Ta3Sn intermetallic [Pm-3n, no. 223] by HSE12s => mean atomic volume 18 A^3/atom; vs observed: volume = 18.36 Å³/atom (diffraction)
RbCu3O2 [P-3m1] by AM05 => mean atomic volume 20 A^3/atom